Calculated properties

compound  symmetry  case  theory  remark  result  observed
CsKSeTe  P3m1  uniaxial [11-20] strain of -1.2%  HSE06  -  mean atomic volume 45.1 Å³ per atom  -
Nb$_{3}$CrC$_{3}$ (niobium chromium carbide)  R3m  -  PBEsol  -  DOS within ~0.2 eV of E$_{F}$ 0.299 states/eV per atom  -
Cd$_{5}$S$_{5}$SnTe  P3m1  -  SevenNet-l3i5 (machine-learned potential)  -  ΔE$_{f}$ -0.41 eV atom⁻¹  -
Cs$_{3}$NbSe$_{2}$Te$_{2}$  Fmm2  -  PBEsol  -  ΔE$_{f}$ -0.95 eV atom⁻¹  -
BaMnOsO$_{6}$ (barium manganese osmium oxide)  P312  -  HSE06  doubtful  magnetic moment 0.11 μB per atom  -
Pb2HfTiO6  P4/mmm  -  evGW0@r2SCAN  -  calculated E$_{g}$ 2.56 eV  -
V2B  I4/mcm  -  LDA  -  ΔE$_{f}$ -0.58 eV atom⁻¹  -
C4H4GaI3N2  P-1  +0.8% biaxial strain in the (001) plane  HSE06+D3(BJ)  -  calculated minimum direct band gap 3.359 eV  -
intermetallic CoSn$_{4}$  Ccce  -  r2SCAN  -  ΔE$_{f}$ 0.08 eV atom⁻¹  -
CMg$_{2}$NTi$_{4}$  P-3m1  uniaxial [0001] strain of -3%  rMS-RPBEl  -  DOS within ~0.2 eV of E$_{F}$ 0.625 states/eV per atom; E$_{strained}$ − E$_{unstrained}$ 8.728 meV/atom; longitudinal stress in uniaxial tension (+) or compression (−) -6.160 GPa  -
Ag$_{2}$GeS$_{3}$SeSr  P2$_{1}$  -  r2SCAN  -  ΔE$_{f}$ -0.87 eV atom⁻¹  -
orthorhombic BaSi$_{2}$  Pnma  -  PBEsol  -  calculated minimum direct band gap 0.717 eV  BaSi2 (Pnma): smallest direct gap 1.39 eV (film, 500 nm, 295 K, direct absorption edge from photocurrent spectrum)
C16H22O8  P-1  at 1 GPa  GW (G0W0@r2SCAN)  -  calculated E$_{g}$ 5.33 eV  -
CuSc$_{2}$AlO$_{5}$ (copper scandium aluminum oxide)  P3m1  -  rev-vdW-DF2  -  E$_{onset}$ (α = 10 μm⁻¹) 3.178 eV; reflectivity at 589 nm 14.73 %; RI at 589 nm 2.229; optical constant k at λ = 589 nm 0.172; RI at 193 nm 2.380; optical constant k at λ = 193 nm 0.858  -
A15 AlNb$_{3}$  Pm-3n  -  r2SCAN  -  ΔE$_{f}$ -0.23 eV atom⁻¹  formation enthalpy -77 kJ/mol, or -0.2 eV/atom (powder, 298 K, Knudsen effusion vapour pressure)
Co$_{2}$AgS$_{4}$ (cobalt silver sulfide)  Fd-3m  -  TM  doubtful: it includes the strain energy of another functional's geometry  ΔE$_{f}$ -0.39 eV atom⁻¹  -
intermetallic Ni$_{3}$In$_{2}$  P-3m1  -  PBEsol  -  mean atomic volume 15.2 Å³ per atom  -
Ba2IrRhAs2F2  P-4m2  -  r2SCAN  -  DOS within ~0.2 eV of E$_{F}$ 0.488 states/eV per atom  -
YNi$_{4}$B (yttrium nickel boride)  P6/mmm  under biaxial strain of +1% in the (0001) plane, other dimensions fixed  SevenNet-l3i5 (machine-learned potential)  -  E$_{strained}$ − E$_{unstrained}$ 2.703 meV/atom; mean in-plane stress σ$_{∥}$ (positive = tensile) 3.404 GPa  -
Cr3B4  Immm  at 4 GPa  PBEsol  -  calculated E$_{g}$ 0.00 eV  Cr3B4 (Immm) at ambient pressure: band gap 0 eV (metallic, no gap)
C$_{12}$H$_{6}$Te$_{6}$  C2/c  -  optB86b-vdW  -  hole effective mass (harmonic mean over directions) 0.913 m0  -
intermetallic Ru$_{3}$Ni$_{7}$  C2/m  -  HSE06  doubtful: it includes the strain energy of another functional's geometry  ΔE$_{f}$ 0.03 eV atom⁻¹  -
CCrNNb  P4/mmm  (001) biaxial strain, ε = +2.4%  TPSS  -  magnetic moment 0.00 μB per atom  -
Be$_{2}$GeSb$_{4}$Si  I-4  -  SCAN  doubtful: it includes the strain energy of another functional's geometry  ΔE$_{f}$ 0.06 eV atom⁻¹  -
BCuGe$_{4}$N$_{4}$  P-43m  -  PBEsol+DMFT  -  largest local d moment surviving at long times in the paramagnet 0.000 μB; largest instantaneous d-shell magnetic moment 0.371 μB  -
Dy$_{2}$BiO$_{2}$ (dysprosium bismuth oxide)  I4/mmm  under 5 GPa pressure  PBEsol  -  unit-cell parameter a 3.779 Å; lattice parameter c 12.88 Å; theoretical density 10.21 g cm⁻³; nearest-neighbor distance averaged over all atoms 2.433 Å; minimum first-shell coordination distance d$_{min}$ of Dy 2.190 Å; longest Dy bond length in the first coordination shell 2.190 Å  Dy2BiO2 (ThCr2Si2 type, I4/mmm) at ambient pressure: a = 3.881, c = 13.303 Å (excess O incorporated, nominal Dy2O2Bi1.2 + 0.5 CaO, powder XRD Rietveld)
InSb (indium antimonide)  R-3m  -  BEEF-vdW  -  mean atomic volume 30.0 Å³ per atom  InSb (F-43m): volume 33.98 Å³/atom (diffraction)
intermetallic TaMo$_{2}$  Fd-3m  -  HSE06  -  ΔE$_{f}$ 0.03 eV atom⁻¹  -
Sn$_{2}$Pb$_{7}$Si (tin lead silicide)  Cm  under 2 GPa pressure  SCAN+rVV10  -  calculated E$_{g}$ 0.00 eV  -
C$_{4}$H$_{6}$Cl$_{10}$Ge$_{4}$  P-1  uniaxial [010] strain of -1%  rVV10  -  E$_{strained}$ − E$_{unstrained}$ 0.060 meV/atom; longitudinal stress in uniaxial tension (+) or compression (−) -0.076 GPa  -
SnNb$_{2}$O$_{6}$ (tin niobium oxide)  C2/c  -  LDA  -  calculated minimum direct band gap 1.850 eV  -
PbZnSnS$_{3}$ (lead zinc tin sulfide)  P3m1  -  PBEsol  doubtful: the cell is unstable against strain in DFT  stiffness matrix element C11 10.59 GPa; stiffness matrix element C12 107.2 GPa; stiffness matrix element C13 22.62 GPa; stiffness matrix element C33 30.76 GPa; stiffness matrix element C44 -52.51 GPa  -